## Ti₅Se₃S (space group Cm)
optPBE-vdW results
density of states within about 0.2 eV of the Fermi level: 0.772 states/eV per atom

## intermetallic MgTiCdGa (space group Pmmm), biaxial ε_∥ = -1%, (010) plane
LDA+SOC results
density of states within about 0.2 eV of the Fermi level: 0.488 states/eV per atom
mean Fermi velocity: 4.159 10⁵ m/s

## ordered Sr₀.₅Ca₀.₅N₂ (space group C2), at 2 GPa
PET-OMAD-S (machine-learned potential) results
volume: 13 Å³ per atom

## CuAs₂O₆ (space group P1̄)
DFT-HSE06 results
calculated band gap: 3.9 eV

## SrCaO2 (space group P-3m1), P-3m1 order with 25% unlike pairs
DFT-r2SCAN results
volume: 15 Å³ per atom

## Ca₂UP₂O₁₀ (space group C2/m)
LDA+U results
calculated band gap: 3.0 eV

## BaCdPt (space group P4/nmm), +2.4% biaxial strain in the (001) plane
DFT-HSE06 results
calculated band gap: 0.0 eV

## C₈H₂₀AsLiO₄ (space group C2/c), at 6 GPa
r2SCAN+D3(BJ) results
lattice constant a: 11.71 Å
lattice constant b: 7.222 Å
lattice constant c: 11.05 Å
density: 1.866 g/cm³
mean distance to the nearest neighbour: 1.193 Å
shortest distance from C to its first shell of neighbours: 1.083 Å

## Mg2RuIn (space group P63/mmc)
TM results
volume: 19 Å³ per atom

## manganese gallium vanadium selenide (Mn₃GaVSe₈) (space group R3m), biaxial ε_∥ = +0.5%, (0001) plane
DFT-PBEsol results
remark: doubtful
net moment: 0.5 μB per atom

## CO₂ (space group Pbcn), at 1.5 GPa
r2SCAN+rVV10 results
volume: 12 Å³ per atom
experiment: CO2 (Pa-3) at ambient pressure: volume 14.82 Å³/atom (150 K, diffraction)

## FeCo6Ge (space group P-6m2)
PET-OMat-S (machine-learned potential) results
volume: 11 Å³ per atom